DFT results

CoMoGe (Pnma, no. 62) was studied in DFT-r2SCAN, where its volume per atom equals 13.2 Å^3/atom.

Pd₃TeSSe₄ (P3m1, no. 156) (+0.5% biaxial strain in the (0001) plane) was studied in rev-vdW-DF2, where its volume per atom equals 20.2 Å^3/atom.

NiMo₄Ta (P3m1, no. 156) was studied in SevenNet-0 (machine-learned potential) (remark: doubtful: it relaxed to a cell whose proportions differ from the given one's by over 8%), where its volume per atom equals 15.8 Å^3/atom.

Within r2SCAN+rVV10, Pt₂HfSe₅Te (P3m1, no. 156) (+0.75% biaxial strain in the (0001) plane) is found to have a volume per atom of 23.5 Å^3/atom.

Within DFT-HSE06, In₁₂C₂P₃N (P1, no. 1) (+2.4% biaxial strain in the (001) plane) is found to have a volume per atom of 21.0 Å^3/atom.

AlCuZr (P6̄2m, no. 189) was studied in OFR2, where its volume per atom equals 16.2 Å^3/atom.

Within optPBE-vdW, Ag₂Ba₃P₄ (C2/m, no. 12) is found to have a volume per atom of 25.9 Å^3/atom.

CoHfGe (Pnma, no. 62) (+0.5% uniaxial strain along [010]) was studied in PET-OMAD-S (machine-learned potential), where its volume per atom equals 14.7 Å^3/atom.

Within PET-OMat-S (machine-learned potential), SnPb₄S₂Se₃ (R3̄m, no. 166) is found to have a volume per atom of 28.4 Å^3/atom.

Within DFT-r2SCAN, Ni₃PtCo₂Fe₄ (Amm2, no. 38) is found to have a volume per atom of 11.7 Å^3/atom.

Within PET-OMAD-S (machine-learned potential), Ru3Ga2B2 (Cmmm) (+1.2% uniaxial strain along [001]) is found to have a volume per atom of 11.2 Å^3/atom.

Experiment gives NiPbF6 (R-3) a volume of 13.71 Å³/atom (diffraction). NiPbF6 (R-3) was studied in DFT-PBEsol, where its volume per atom equals 13.5 Å^3/atom.

Within DFT-r2SCAN, Zn₂BeSeTe₂ (P3m1, no. 156) is found to have a volume per atom of 24.5 Å^3/atom.

stannite copper cadmium tin sulphide (I4̄2m, no. 121) (-1% uniaxial strain along [100]) was studied in vdW-DF-cx, where its volume per atom equals 21.4 Å^3/atom.

Hf2SnSiO8 (Imm2) was studied in DFT-PBEsol, where its volume per atom equals 11.3 Å^3/atom.

Sc₂GaN₃ (Cmcm, no. 63) was studied in DFT-PBEsol, where its volume per atom equals 12.4 Å^3/atom.

Al₂CrTa₃C₂ (P3m1, no. 156) (+2% biaxial strain in the (0001) plane) was studied in DFT-r2SCAN, where its volume per atom equals 13.8 Å^3/atom.

Within DFT-PBEsol, ordered ZnS₀.₂₅Se₀.₅Te₀.₂₅ (Pmm2, no. 25) is found to have a volume per atom of 22.8 Å^3/atom.

Measurements on CdKCO3F (P-6m2) at ambient pressure find a volume of 14.44 Å³/atom (293 K, diffraction). Within DFT-r2SCAN, CdKCO₃F (P6̄m2, no. 187) (at 1.5 GPa) is found to have a volume per atom of 13.7 Å^3/atom.

In experiments on CO2 (Pa-3) at ambient pressure, the volume is 14.82 Å³/atom (150 K, diffraction). CO₂ (carbon dioxide) (C2/c, no. 15) (at 1.5 GPa) was studied in r2SCAN+D3(BJ), where its volume per atom equals 13.3 Å^3/atom.

Within DFT-PBEsol, OsMoTa₂ (Fm3̄m, no. 225) is found to have a volume per atom of 16.0 Å^3/atom.

Within DFT-r2SCAN, WV₄ (R3̄m, no. 166) (at 1.5 GPa) is found to have a volume per atom of 13.7 Å^3/atom.

Within DFT-r2SCAN, NiAl₃ (nickel trialuminide) (Pmmm, no. 47) (-0.8% biaxial strain in the (001) plane) is found to have a volume per atom of 13.7 Å^3/atom.

Within DFT-PBEsol, Hf₂S (dihafnium sulfide) (P6₃/mmc, no. 194) is found to have a volume per atom of 18.9 Å^3/atom.